DFT results

YScMn$_2$CSi$_2$ in Cm, no. 8, (010) surface, 3.7 Å film; optB88-vdW; calculated VBM–CBM gap: 0.00 eV
LuMn$_2$Ge$_2$ in I4/mmm, no. 139, (100) surface, 3.8 Å film; HSE06; calculated VBM–CBM gap: 0.00 eV
Ba$_3$CaTe$_4$ in Cmmm, no. 65; M06; calculated VBM–CBM gap: 2.87 eV
TiAu$_2$Cu in P4/mmm, no. 123, (110) surface, 4.2 Å film; BEEF-vdW; calculated VBM–CBM gap: 0.00 eV
Ca$_2$GaAl$_2$ in C2/m, no. 12; HSE06; calculated VBM–CBM gap: 0.00 eV
CaMg$_5$La$_4$ in P4/mmm, no. 123, (101) surface, 15.4 Å film; r2SCAN; calculated VBM–CBM gap: 0.00 eV
YTaN$_2$O in Pmc2$_1$, no. 26; HSE06; calculated VBM–CBM gap: 2.42 eV; vs observed: YTaN2O (alloy, Pnma): band gap = 2.1 eV (diffuse reflectance)
Fe$_3$Pd$_5$ in P4/mmm, no. 123, (110) surface, 9.6 Å film; HSE06; calculated VBM–CBM gap: 0.00 eV